crystal, symmetry, case, measured, method, remark, result
cubic CdF₂, -, on the lattice of CaF2, "unstrained CdF2 (Fm-3m): highest zone-centre phonon = 315 cm⁻¹ (300 K, Raman scattering)", r2SCAN, without LO-TO splitting, highest-frequency Γ mode without LO–TO splitting 297 cm⁻¹
TaMoAs₃, "C2/m, #12", -, -, PBE, -, E_form -0.32 eV atom⁻¹
Al₃InO₆, "R3, #146", +1.5% biaxial strain in the (10-10) plane, -, PBEsol, -, electron effective mass m* 0.33 m₀
In2SbBi, P4mm, -1.2% biaxial strain in the (110) plane, -, PBE+D3(BJ), -, length of lattice vector a 4.880 angstrom; cell length c 4.723 angstrom; mass density 8.275 g cm⁻³; mean distance to the closest neighbouring atom 3.074 angstrom; smallest first-neighbour distance of indium 3.060 angstrom; distance from indium to the furthest atom in its first coordination sphere 3.772 angstrom
Mn, "Im3̄m, #229", -, Mn (I-43m): ordered moment = 1.7 μB (for Mn), PBEsol, -, single-crystal elastic constant C12 250.4 GPa; single-crystal elastic constant C44 146.9 GPa; maximum local spin moment 0.630 μ_B
LiO₄I, "I4₁/a, #88", -, -, PBE0@PBE, -, calculated Eg^dir 4.409 eV
NbMoCo4, F-43m, -1.2% biaxial strain in the (001) plane, -, PBEsol, -, mean atomic volume 11.7 Å3/atom
rock-salt InN, Fm-3m, -, InN (P63mc): volume = 15.39 Å³/atom (diffraction), LDA, -, mean atomic volume 12.4 Å3/atom
O3-CoNaO₂, "R3̄m, #166", -, -, PBEsol, doubtful, ε(0) 11.0
Ga₃PAs₂, "P3m1, #156", +2.25% shear strain between [1-100] and [0001], -, GFN1-xTB (tight binding), -, strain energy 1.033 meV atom⁻¹; stress in shear 0.640 GPa
Nb2Cr2CN, P4mm, -, -, PBEsol, -, mean atomic volume 11.1 Å3/atom
PbBr₂, -, nanosheet, -, HSE06@PBE, -, calculated energy band gap 3.56 eV